Computed values

[r2SCAN+D3(BJ)] monoclinic C2N4O4S3 (#15), at 3 GPa: computed minimum vertical band gap = 1.717 eV
[HSE] triclinic As2Cu3Na3S6Se2 (#1): computed band gap = 1.82 eV
[r²SCAN] rhombohedral Cd4S3 (#166): mean atomic volume = 21.4 Å³/atom
[HLE16] LiCuZnHfS4 (P222), -2% uniaxial strain along [010]: computed minimum vertical band gap = 2.020 eV
[r²SCAN] RbK4CuBi2 (R-3m): direction-averaged hole mass m_h (harmonic mean) = 0.780 m_0, G_VRH = 4.37 GPa, polycrystalline Young's modulus (Hill) = 11.99 GPa, stiffness matrix element C11 = 30.93 GPa, stiffness matrix element C12 = 10.99 GPa
[r²SCAN] orthorhombic GaO6Y3 (#36), -1% biaxial strain in the (001) plane (remark: doubtful): direction-averaged hole mass m_h (harmonic mean) = 2.086 m_0
[HSE] trigonal AlBaCuF6 (#149), at 1.5 GPa: computed minimum vertical band gap = 3.488 eV
[r²SCAN] tetragonal SnTaTi2 (#131), +2% biaxial strain in the (001) plane, other dimensions held: electronic DOS in a window of about ±0.2 eV centered on the Fermi energy = 1.602 states/eV per atom, ΔE vs. the undeformed cell = 14.57 meV/atom, average in-plane stress (tensile positive) = 6.006 GPa
[r2SCANh] triclinic BrClGa2Te2 (#2), P-1 order with 100% unlike pairs (remark: doubtful: it includes the strain energy of another functional's geometry): ΔE vs. Cm order = -0.334 meV/atom
[EV93] LiLuNiGe (F-43m): direction-averaged hole mass m_h (harmonic mean) = 0.282 m_0
[MACE-MPA-0 (machine-learned potential)] monoclinic CdSn5Te6 (#12): mean atomic volume = 32.1 Å³/atom
[GGA-PBEsol] K4CuAgSbBi (Cm), +1.5% uniaxial strain along [001]: mean atomic volume = 33.3 Å³/atom
[r²SCAN] cubic HfTa (#221): computed band gap = 0.00 eV
[PBEsol+D3] chalcopyrite GeMgP2, +1% biaxial strain in the (001) plane: computed band gap = 1.14 eV; vs measured: unstrained GeMgP2 (sphalerite, F-43m): band gap 2.0 eV
[PET-OMat-S (machine-learned potential)] monoclinic AuCoInSb (#10), Pm order with 67% unlike pairs: mean atomic volume = 20.3 Å³/atom
[PET-MAD-S 1.6 (machine-learned potential)] orthorhombic AgF5Mg2 (#63) (remark: without LO-TO splitting): highest optical phonon frequency at Γ = 539 cm-1
[r²SCAN] CdZn2BiSb (P-3m1), -1.5% biaxial strain in the (0001) plane: lattice strain Δd/d_0 of the (0001) planes = 1.195 %
[GGA-PBEsol] monoclinic As3La4PPd2Pt2 (#8), Imm2 order: lattice parameter along the a axis = 8.633 Å, lattice parameter b = 15.96 Å, c-axis lattice parameter = 4.312 Å, ρ = 9.123 g cm⁻³, average nearest-neighbour interatomic distance = 2.693 Å
[r²SCAN] triclinic CrRhTa2V2 (#2): electronic DOS in a window of about ±0.4 eV centered on the Fermi energy = 0.721 states/eV per atom, ΔE vs. Amm2 order = 26.58 meV/atom
[GGA-PBEsol] NaLiGe2Cl6 (R3): E_form = -1.23 eV atom⁻¹
[PBE0@PBE] tetragonal AsGa2P (#115): computed band gap = 2.62 eV; vs measured: GaP0.5As0.5 (alloy, F-43m): band gap 2.05 eV
[GGA-PBEsol] triclinic O6RuScSr2 (#2): electronic DOS in a window of about ±0.2 eV centered on the Fermi energy = 0.250 states/eV per atom, spin polarization near E_F = 41.45 %, max. atomic spin moment m_s = 1.797 μ_B; vs measured: O6RuScSr2 (P21/c): ordered moment 1.97 μB (for Ru, 3 K, neutron powder diffraction)
[PET-OMat-S (machine-learned potential)] W5Mo7 (P2/m), +1% biaxial strain in the (001) plane: mean atomic volume = 16.1 Å³/atom
[SCAN] orthorhombic Cl2CrF (#71), +1% biaxial strain in the (001) plane: net spin moment = 0.75 Bohr magnetons per atom
[HSE] monoclinic ReS3Se3Sn2 (#8) (remark: doubtful: it includes the strain energy of another functional's geometry): E_form = -0.11 eV atom⁻¹
[HSE] monoclinic Al5As7Ga3P (#6), -1.6% uniaxial strain along [001]: computed band gap = 1.84 eV
[SCAN+rVV10] Hf4Pt4TlInSb2 (I-4) (remark: doubtful: it includes the strain energy of another functional's geometry): E_form = -1.11 eV atom⁻¹
[r2SCAN+D3(BJ)-ATM] monoclinic Hf2ReS3Se3 (#8), +1% biaxial strain in the (001) plane: computed band gap = 0.00 eV
[v2-sregTM] CrWMn2Rh12 (I4/mmm): net spin moment = 0.48 Bohr magnetons per atom
[PET-OMat-S (machine-learned potential)] rhombohedral PbRh4Sc2Zn (#166) (remark: without LO-TO splitting): highest optical phonon frequency at Γ = 235 cm-1
[r²SCAN] orthorhombic Fe5PdPt6 (#65): electronic DOS in a window of about ±0.4 eV centered on the Fermi energy = 0.635 states/eV per atom, spin polarization near E_F = -52.02 %, max. atomic spin moment m_s = 3.437 μ_B
[PBEsol+DMFT] cubic CrIr4Ti8V3 (#221): long-time d-shell moment in the paramagnet (maximum over sites) = 1.615 μ_B, largest instantaneous d-shell moment m_inst = 2.390 μ_B, m*/m_band = 2.373